Calculated properties

Compound  Space group  System  Functional  Result  measured
CdZnTe2  I-42d  -  G0W0@r2SCAN (with r2SCAN's spin-orbit coupling added)  computed G0W0+SOC direct band gap 1.83 eV; smallest vertical gap minus band gap by single-shot GW including spin-orbit effects 0.00 eV  -
hexagonal Mo3N6Zr  P63/mcm, hexagonal  (0001)-oriented surface  r2SCAN meta-GGA  work function φ 7.27 eV  -
tetragonal Hf2Ni2Sn  P42/mnm, tetragonal  (1 0 1)-oriented surface  r2SCAN meta-GGA  adsorption energy of intact N2 (r²SCAN) -1.18 eV  -
triclinic NiPt17S36  P-1, triclinic  -  HSE06+D3  computed band gap Eg 0.68 eV  -
tetragonal Ba6In2O9  I4/m, tetragonal  -  an optimally tuned hybrid with spin-orbit coupling  computed band gap Eg 4.55 eV  -
orthorhombic BaI3In  Pnma, orthorhombic  -  r2SCAN meta-GGA  V/N 44.7 Å³/atom  -
CdBeTe2  Pmc21  -  r2SCAN+rVV10  V/N 28.0 Å³/atom  -
AgAuZn2  Fm-3m  (111) surface  r2SCAN meta-GGA  work function φ 4.22 eV  -
tetragonal AgCu2NbTe4  P-42m, tetragonal  -  r2SCAN meta-GGA  mass density 6.10 g/cc; decomposition energy (negative if stable) -6 meV per atom; cohesive energy Ec 3.62 eV atom⁻¹  -
triclinic Al4Cu6S8Se8Zn7  P1, triclinic  -  HSE06 hybrid DFT  computed band gap Eg 2.02 eV  -
rhombohedral Cd2S8Sn3  R-3m, rhombohedral  (0001)-oriented surface  r2SCAN+rVV10  VBM depth below vacuum (semi-local functional) 6.72 eV; CBM depth below vacuum (semi-local functional) 5.62 eV  -
monoclinic HfO5Y2  C2/c, monoclinic  -  r2SCAN meta-GGA  computed band gap Eg 4.17 eV  -
AlB2-type MgB2  P6/mmm  -  r2SCAN meta-GGA  V/N 9.6 Å³/atom  volume = 9.68 Å³/atom (diffraction)
tetragonal Cu4O5Sc  I4/m, tetragonal  -  r2SCAN+rVV10  V/N 9.7 Å³/atom  -
trigonal IrPd3Te4  P-3m1, trigonal  (10-10)-oriented surface  learned potential, on a structure that it relaxed and DFT didn't  H adsorption energy from a machine-learned potential (geometry optimized with that potential, not DFT) -0.41 eV; E_ads of SH (MLIP energy and geometry, no DFT relaxation) -0.84 eV; MLIP adsorption energy of H relative to that of SH (MLIP-relaxed structure, no DFT relaxation) 0.43 eV  -
hexagonal AsV  P63/mmc, hexagonal  -  r2SCAN+rVV10  shear modulus of elasticity 82 GPa; Young's modulus (Y) 198 GPa  -